Simulation summary

compound	symmetry	measured	theory	volume per atom [Å^3/atom]
PdZn	R-3m	PdZn (P4/mmm): volume 14.06 Å³/atom (diffraction)	SevenNet-0 (machine-learned potential)	15.1